Calculated properties

triclinic Sm3(BO3)S3 (P-1, triclinic) was studied in r2SCAN+rVV10 (remark: without LO-TO splitting), where its highest zone-center phonon frequency equals 1304 cm-1.

Within r2SCAN+rVV10, trigonal lithium lead lanthanum chloride LiPbLaCl6 (P3, trigonal) (remark: without LO-TO splitting) is found to have a highest zone-center phonon frequency of 248 cm-1.

thortveitite-type scandium pyrogermanate was studied in r2SCAN (remark: without LO-TO splitting), where its highest zone-center phonon frequency equals 1032 cm-1.

Within r2SCAN, monoclinic thorium titanate (ThTi2O6) (C2/c, monoclinic) (remark: without LO-TO splitting) is found to have a highest zone-center phonon frequency of 733 cm-1. In the lab, ThTi2O6 (brannerite (monoclinic), C2/m) shows a highest zone-centre phonon of 765 cm⁻¹ (ceramic, Raman spectroscopy).

Within r2SCAN, rhombohedral potassium terbium chloride K3TbCl6 (R3, rhombohedral) (remark: without LO-TO splitting) is found to have a highest zone-center phonon frequency of 265 cm-1.

Within r2SCAN+rVV10, cinnabar (mercury sulfide) (P3221, trigonal) (remark: without LO-TO splitting) is found to have a highest zone-center phonon frequency of 339 cm-1. In experiments on HgS (P3221), the highest zone-centre phonon is 342 cm⁻¹ (Raman and infrared spectroscopy).

rhombohedral SiB2O5 (R32, rhombohedral) was studied in r2SCAN+rVV10 (remark: without LO-TO splitting), where its highest zone-center phonon frequency equals 1558 cm-1.

rhombohedral yttrium iodide (YI3) (R-3, rhombohedral) was studied in r2SCAN+rVV10 (remark: without LO-TO splitting), where its highest zone-center phonon frequency equals 191 cm-1.

Within r2SCAN, orthorhombic aluminum tantalate (AlTaO4) (Cmmm, orthorhombic) (remark: without LO-TO splitting) is found to have a highest zone-center phonon frequency of 860 cm-1.

rhombohedral thallium hexafluoroantimonate (TlSbF6) (R-3, rhombohedral) was studied in r2SCAN (remark: without LO-TO splitting), where its highest zone-center phonon frequency equals 629 cm-1.

SrBi2O3(TeO3) (Cmc21) was studied in r2SCAN (remark: without LO-TO splitting), where its highest zone-center phonon frequency equals 707 cm-1.

Within r2SCAN, trigonal calcium beryllium phosphide CaBe2P2 (P-3m1, trigonal) (remark: without LO-TO splitting) is found to have a highest zone-center phonon frequency of 526 cm-1.

monoclinic mercury(II) thiocyanate (Hg(SCN)2) (C2/m, monoclinic) was studied in r2SCAN (remark: without LO-TO splitting), where its highest zone-center phonon frequency equals 2141 cm-1. In the lab, it shows a highest zone-centre phonon of 2112 cm⁻¹ (Raman spectroscopy).

Within r2SCAN, tetragonal GeSi2O6 (P42/mnm, tetragonal) (remark: without LO-TO splitting) is found to have a highest zone-center phonon frequency of 937 cm-1.

Within r2SCAN, orthorhombic cerium zirconium oxide CeZr2O6 (Pca21, orthorhombic) (remark: without LO-TO splitting) is found to have a highest zone-center phonon frequency of 783 cm-1.

rhombohedral Mg4As2Se (R-3m, rhombohedral) was studied in r2SCAN+rVV10 (remark: without LO-TO splitting), where its highest zone-center phonon frequency equals 317 cm-1.

Within r2SCAN, LiBa(CO3)F (P-6) (remark: without LO-TO splitting) is found to have a highest zone-center phonon frequency of 1437 cm-1.

rhombohedral cesium hexafluorobromate (CsBrF6) (R-3, rhombohedral) was studied in r2SCAN (remark: without LO-TO splitting), where its highest zone-center phonon frequency equals 558 cm-1. In the lab, CsBrF6 (R-3) shows a highest zone-centre phonon of 562 cm⁻¹ (powder, Raman).

Within PBEsol, Nb2O5 (C2) (remark: without LO-TO splitting) is found to have a highest zone-center phonon frequency of 972 cm-1. In experiments on Nb2O5 (H, P2/m), the highest zone-centre phonon is 995 cm⁻¹ (298 K).

Within r2SCAN+rVV10, orthorhombic TlPbPS4 (Pnma, orthorhombic) (remark: without LO-TO splitting) is found to have a highest zone-center phonon frequency of 567 cm-1.

Within r2SCAN+rVV10, rhombohedral potassium lanthanum sulfide (KLaS2) (R-3m, rhombohedral) (remark: without LO-TO splitting) is found to have a highest zone-center phonon frequency of 246 cm-1.

monoclinic lithium beryllium palladium bromide LiBePdBr5 (Pm, monoclinic) was studied in r2SCAN+rVV10 (remark: without LO-TO splitting), where its highest zone-center phonon frequency equals 543 cm-1.

Within r2SCAN, K2AgNbO4 (Amm2) (remark: without LO-TO splitting) is found to have a highest zone-center phonon frequency of 769 cm-1.

orthorhombic FLiBe (Li2BeF4) (Ama2, orthorhombic) was studied in r2SCAN+rVV10 (remark: without LO-TO splitting), where its highest zone-center phonon frequency equals 868 cm-1.

Within HSE06+D3, hexagonal zirconium diiodide (ZrI2) (P63/mmc, hexagonal) (remark: without LO-TO splitting) is found to have a highest zone-center phonon frequency of 250 cm-1.

Within r2SCAN+rVV10, orthorhombic rubidium cadmium scandium selenide RbCdScSe3 (Cmcm, orthorhombic) (remark: without LO-TO splitting) is found to have a highest zone-center phonon frequency of 249 cm-1.

monoclinic AlVBPO8 (P2, monoclinic) was studied in r2SCAN (remark: without LO-TO splitting), where its highest zone-center phonon frequency equals 1174 cm-1.

Within r2SCAN, orthorhombic Cs2Al2As2O7 (Imm2, orthorhombic) (remark: without LO-TO splitting) is found to have a highest zone-center phonon frequency of 941 cm-1.

Within HSE06, rhombohedral CsAl(CO3)2 (R-3m, rhombohedral) (remark: without LO-TO splitting) is found to have a highest zone-center phonon frequency of 1502 cm-1.

Within r2SCAN, tetragonal magnesium orthotitanate (remark: without LO-TO splitting) is found to have a highest zone-center phonon frequency of 729 cm-1. When Mg2TiO4 (alloy, Fd-3m) is measured, the highest zone-centre phonon is 728 cm⁻¹ (Raman spectroscopy).

Within HSE06, monoclinic sodium scandium titanium oxide NaScTi2O6 (P21/m, monoclinic) (remark: without LO-TO splitting) is found to have a highest zone-center phonon frequency of 833 cm-1.

Ba3B2N4 (Pnna) was studied in r2SCAN (remark: without LO-TO splitting), where its highest zone-center phonon frequency equals 941 cm-1.